Task: estimate the PBEsol+D3 result for tetragonal CO2 (carbon dioxide) (P42/mnm) (0.5 GPa) (remark: without LO-TO splitting).
Answer: highest Γ-point phonon frequency 2364 cm-1
Experiment gives CO2 (alpha-CO2 (cubic), Pa-3) a highest zone-centre phonon of 2344 cm⁻¹ (film, 65 K, infrared transmission spectroscopy).

Q: What does MACE-MPA-0+D3(BJ) (machine-learned potential) give for monoclinic S2As2O9 (P21/c) (0.5 GPa) (remark: without LO-TO splitting)?
A: The highest Γ-point phonon frequency is 1225 cm-1.

Task: estimate the PET-OMat-S (machine-learned potential) result for tetragonal ZrIrAs (P4/nmm) (remark: without LO-TO splitting).
Answer: highest Γ-point phonon frequency 255 cm-1

Task: estimate the SevenNet-l3i5 (machine-learned potential) result for monoclinic Co2Ti3O8 (C2/m) (remark: without LO-TO splitting).
Answer: highest Γ-point phonon frequency 655 cm-1

Task: estimate the r2SCAN+D3(BJ) result for C14H12N2O4 (P-1) (at 6 GPa) (remark: without LO-TO splitting).
Answer: highest Γ-point phonon frequency 3293 cm-1

Q: What does rVV10 give for C7H11NO4 (P21) (remark: without LO-TO splitting)?
A: The highest Γ-point phonon frequency is 3481 cm-1.

Q: What does HSE06 give for orthorhombic HfIrAu (Cmcm) (remark: without LO-TO splitting)?
A: The highest Γ-point phonon frequency is 203 cm-1.

Q: What does WC give for hexagonal LaCuGe (P-6m2) (ε_biax = -0.75% in the (0001) plane) (remark: without LO-TO splitting)?
A: The highest Γ-point phonon frequency is 251 cm-1.

Q: What does HSE06+D3(BJ) give for triclinic C2H6N10O2 (P-1) (6 GPa) (remark: without LO-TO splitting)?
A: The highest Γ-point phonon frequency is 3204 cm-1.

Task: estimate the PBEsol result for monoclinic IrPt2PdSi4 (Pm) (remark: without LO-TO splitting).
Answer: highest Γ-point phonon frequency 423 cm-1

Q: What does SevenNet-0 (machine-learned potential) give for monoclinic TiMnO4 (P21/c) (remark: without LO-TO splitting)?
A: The highest Γ-point phonon frequency is 691 cm-1.

Q: What does revPBE0 give for orthorhombic K2UO4 (potassium uranate) (Cmmm) (remark: without LO-TO splitting)?
A: The highest Γ-point phonon frequency is 726 cm-1.